Simulation summary

Mg3P2 [Pn-3m] | SevenNet-0 (machine-learned potential) | atomic volume 22.1 Å3/atom [measured: volume = 20.75 Å³/atom (diffraction)]
monoclinic Cu2H2OS [#6], [010] axis strained uniaxially by -1.6% | PBE | atomic volume 11.9 Å3/atom
cubic Er6Mn23C [#225] | PBE | atomic volume 14.4 Å3/atom
monoclinic Hf2CrN3 [#12], C2/m atomic arrangement | PBEsol | atomic volume 10.4 Å3/atom
tetragonal LiLaW2S8 [#82] | PBEsol | atomic volume 23.1 Å3/atom
orthorhombic Al4NPAs2 [#25] | PBE+D3(BJ) | atomic volume 19.9 Å3/atom
trigonal CuCd2ZnO4 [#156] | SevenNet-l3i5 (machine-learned potential) | atomic volume 14.4 Å3/atom
orthorhombic ordered Ge0.375Si0.625 [#35], [010] axis strained uniaxially by +1.6% | MACE-MPA-0 (machine-learned potential) | atomic volume 21.5 Å3/atom